Mg3TaNb2N6 (#12) / DFT (PBEsol) / density of states within about 0.4 eV of the Fermi level 0.321 states/eV per atom / energy of mixing from MgTaN2 and MgNbN2 in the R-3m structure -4.116 meV/atom
Na2PdH6 (Fm-3m), +3% uniaxial strain along [001], other dimensions held / r2SCAN meta-GGA (remark: without LO-TO splitting) / highest zone-center phonon 1999 cm⁻¹
Zr2AlN3 (#71) / r2SCAN meta-GGA (remark: without LO-TO splitting) / highest zone-center phonon 652 cm⁻¹
In2Ga2P3As (#35) / HISS+SOC / calculated band gap 1.78 eV
ZnSiP2 (#33) / optB88-vdW (remark: doubtful: it includes the strain energy of another functional's geometry) / formation energy -0.27 eV per atom; vs measured: ZnSiP2 (I-42d): formation enthalpy = -123.9 kJ/mol
AgAl3 (#15) / HISS / density of states within about 0.2 eV of the Fermi level 0.272 states/eV per atom
Rb2NaAsBr2Cl4 (#139) / HSE06 hybrid DFT / calculated smallest direct gap 3.866 eV / hole mass (harmonic mean over directions) 2.203 m_e
Hf2SnS2Se4 (#156) / rVV10 / formation energy -1.05 eV per atom
Nb5Hf (#12) / r2SCAN meta-GGA / mean distance from the Hf site to its 8 nearest neighbours 2.965 Å
Ba2Ca2As2O (I4/mmm) / WC / electron effective mass 0.17 electron masses
CdLa2VO6 (#148), constrained to the MgLa2VO6 lattice / HSE06 hybrid DFT / largest spin moment on one atom 0.809 μB
BSi2As (#122), at 3 GPa / r2SCAN0 / volume 15.6 Å³ per atom
Mg2Y (#227) / r2SCAN meta-GGA / phonon-limited resistivity at 300 K 37.5 μΩ cm
double perovskite Sr2AlTaO6 (#225), (110)-plane biaxial strain: +3%, cell clamped out of plane / r2SCAN meta-GGA / mean distance to the nearest neighbour 2.124 Å / shortest distance from O to its first shell of neighbours 1.949 Å / longest distance from O to its first shell of neighbours 2.015 Å
ScAsS3Se (P1) / DFT-LDA / hole mass (harmonic mean over directions) 0.913 m_e
NaIrS2 (R3m) / HLE17 / hole mass (harmonic mean over directions) 1.225 m_e
Al2NP (#31) / TASK / electron effective mass 0.39 electron masses
W4GaGeC2 (#187) / HSE06 hybrid DFT / density of states within about 0.2 eV of the Fermi level 0.371 states/eV per atom
Ca2TeCl2 (#164) / DFT-LDA / volume 25.8 Å³ per atom
GaAl3N3As (Pm) / DFT (PBEsol) / density of states within about 0.4 eV of the Fermi level 0.071 states/eV per atom
SrNiF6 (R-3m), -4.5% biaxial strain in the (11-20) plane, other dimensions held / DFT (PBEsol) / energy relative to the unstrained cell 28.91 meV/atom / mean in-plane stress, positive in tension -9.848 GPa
BaAuInGe2 (#107), constrained to the BaAuAlGe2 lattice / HSEsol+SOC / calculated band gap 0.00 eV
Cu2GeSe3 (P31m) / PET-MAD-S 1.6 (machine-learned potential) (remark: without LO-TO splitting) / highest zone-center phonon 252 cm⁻¹
BaPtGa2 (R-3m) / HSE06 hybrid DFT (remark: doubtful: it includes the strain energy of another functional's geometry) / formation energy -0.75 eV per atom
hexagonal close-packed Ba, hexagonal close-packed starting structure / DFT (PBEsol) / calculated band gap 0.00 eV; vs measured: Ba (phase not stated): band gap = 0 eV (metallic, no gap)
HfW (#11), constrained to the TiW lattice / r2SCAN meta-GGA / mean distance to the nearest neighbour 2.693 Å / mean distance from the Hf site to its 14 nearest neighbours 2.944 Å
NbCu2 (I4/mmm) / r2SCAN meta-GGA / resistivity times mean free path, ρλ (in the basal plane) 5.246 10⁻¹⁶ Ω m² / resistivity times mean free path, ρλ (along c) 8.058 10⁻¹⁶ Ω m²
Sr2P2O7 (#12) / AM05 / volume 14.7 Å³ per atom; vs measured: Sr2P2O7 (Pna21): volume = 14.42 Å³/atom (diffraction)
Sr6Mg3Zn2Cu (#65) / HSE06 hybrid DFT / calculated band gap 0.00 eV
Ti2AlN (P63/mmc), -2% uniaxial strain along [1-100] / r2SCAN meta-GGA / calculated band gap 0.00 eV; vs measured: unstrained Ti2AlN (MAX phase, P63/mmc): band gap = 0 eV (a metal, no gap)
La2PdSi3 (Pmm2) / HSE06 hybrid DFT / bulk modulus 95 GPa
KSe (P-6m2), on the lattice of RbSe / MN15-L / calculated band gap 1.09 eV